First-principles data

According to DFT-PBEsol, the (11-20) face of trigonal Ga2AlAs3 in P3m1 (slab thickness = 8.0 Å) has an electron affinity of 4.16 eV.
According to DFT-PBEsol, a (111) film of Au (about 13 Å thick, with Al for the outermost Au) has a work function of 4.71 eV.
At the PBE+D3(BJ) level, rhombohedral ordered GaTe0.5Se0.5 in R3m shows a volume of 27.1 Å³/atom.
According to DFT (LDA), the (010) surface of HfZrO4 in Pc (15.7 Å film) has an electron affinity of 3.99 eV.
According to DFT-PBEsol, the (11-20) surface of Cd2SeTe in R3m (8.9 Å film) has a mean distance to the nearest neighbour of 2.643 Å, a distance between the film's outermost nuclei of 7.500 Å and a shortest distance between two atoms of 2.586 Å.
At the DFT (LDA) level, the (100) face of tetragonal YB4 in P4/mbm (slab thickness = 14.0 Å) shows a mean distance to the nearest neighbour of 1.857 Å, a distance between the film's outermost nuclei of 13.01 Å and a shortest distance between two atoms of 1.607 Å.
According to HSE06@PBE, Mg2SnO4 in Pbam has a calculated smallest direct gap of 4.659 eV.
According to DFT-PBE, C15 HfV2 in Fd-3m (remark: doubtful) has a density of states within about 0.4 eV of the Fermi level of 1.800 states/eV per atom.
At the PET-MAD-S 1.6 (machine-learned potential) level, trigonal Al3SbAs2 in P3m1 shows a volume of 25.0 Å³/atom.
According to DFT (LDA), the (100) face of tetragonal Y2ScInN4 in I-4m2 (slab thickness = 7.2 Å) has an electron affinity of 3.02 eV.
According to SevenNet-l3i5 (machine-learned potential), orthorhombic TiW2TaSi4 in Pmm2 has a shear modulus (Hill average) of 53.15 GPa, a Young's modulus (Hill average) of 143.6 GPa and a Poisson's ratio (Hill average) of 0.350.
At the DFT-PBEsol level, a neutral hydrogen interstitial in tetragonal BaMg4Si3 in P4/mmm (32-atom simulation cell, with respect to the elemental phases) shows a defect formation energy of 0.54 eV.
According to HSE06@PBE, the (001) face of cubic RbF in Fm-3m (slab thickness = 16.4 Å) has a calculated smallest direct gap of 6.930 eV. As measured, bulk RbF (Fm-3m) has a band gap of 10.0 eV (approximate value).
At the DFT-PBEsol level, the (11-20) face of rhombohedral In2GaAl2As5 in R3m (slab thickness = 6.2 Å) shows a surface energy of 0.68 J/m2.
At the HSEsol level, orthorhombic AlB2N3 in Imm2 shows a calculated band gap of 4.26 eV.
According to PET-MAD-S 1.6 (machine-learned potential), the (100) surface of SrZrO3 in Pnma (5.8 Å film) has a surface energy of 1.24 J/m2.
According to r2SCAN+rVV10, a neutral Ga vacancy (site 3 of 3) in ScGa3Al2N6 in Cm (36-atom cell) has a net spin moment of the cell of 3 μB and a largest spin moment on one atom of 0.521 μB.
At the DFT (LDA) level, monoclinic Pt2Ni3Cu in P2/m shows a shortest distance between two atoms of 2.508 Å.
According to DFT-PBEsol, the (110) face of cubic GeNiSi in F-43m (slab thickness = 9.8 Å) has a work function of 4.77 eV.
According to PBE+D3(BJ), tetragonal In2BiF in P4/nmm has a lattice constant a of 4.065 Å and a lattice constant c of 12.27 Å.
At the DFT-r2SCAN level, the (11-20) face of hexagonal HfVN2 in P-6m2 (slab thickness = 8.9 Å) shows a density of states within about 0.2 eV of the Fermi level of 0.524 states/eV per atom, a spin polarisation near the Fermi level of 30.36 % and a largest spin moment on one atom of 1.274 μB.
According to DFT (LDA), a neutral tin vacancy defect in trigonal ordered Sn0.25Si0.25Ge0.5 in P3m1 (36-atom simulation cell, with respect to the elemental phases) (remark: doubtful: it includes the strain energy of another functional's geometry) has a defect formation energy of 3.43 eV.
At the optB86b-vdW level, a 2D sheet of rhombohedral CdGeSe3 in R3m (thickness of 2 layers) (remark: doubtful) shows a work function of 6.43 eV.
At the DFT-PBEsol level, the (11-20) surface of Na2MnN2 in P-3m1 (5.9 Å film) (remark: doubtful) shows a surface energy of -0.07 J/m2.
At the DFT-PBEsol level, In substituting for Sn in Ti2CSn MAX phase in P63/mmc (under +1.6% of biaxial strain in the (0001) plane (on the ordered crystal's own axes), 1 in 8) shows a substitution energy of 0.20 eV.
At the optB88-vdW level, the (010) face of orthorhombic Ru3Al in Immm (slab thickness = 4.3 Å) (remark: doubtful: it includes the strain energy of another functional's geometry) shows a surface energy of 1.97 J/m2.
At the r2SCAN+rVV10 level, rock-salt SnSe in Fm-3m (remark: doubtful: it includes the strain energy of another functional's geometry) shows an energy of formation of -0.45 eV/atom. In the lab, SnSe (Pnma) shows a formation enthalpy of -83.27 kJ/mol (298 K, Knudsen effusion mass spectrometry).
At the DFT-PBE level, a neutral sodium vacancy defect in monoclinic Na2LiRh3O6 in C2/m (simulation box of 36 atoms) shows a calculated widest gap near the Fermi level of 1.175 eV and a calculated gap between filled and empty levels of 0.000 eV.
According to r2SCAN+rVV10, iodine on the selenium site (site 1 of 3) in trigonal HfPtSSe3 in P3m1 (site fraction 1/12) has a density of states within about 0.4 eV of the Fermi level of 0.214 states/eV per atom.
At the PET-MAD-S 1.6+D3(BJ) (machine-learned potential) level, the (010) face of monoclinic CoP2 in P21/c (slab thickness = 11.1 Å) shows a surface energy of 2.02 J/m2.
At the DFT-r2SCAN level, monoclinic CoIrNi6Ge4Si4 in Pm (remark: doubtful: it includes the strain energy of another functional's geometry) shows an energy of formation of -0.38 eV/atom.
According to DFT-PBEsol, the (100) surface of NbIrSi in Pnma (12.8 Å film) has a calculated band gap of 0.00 eV.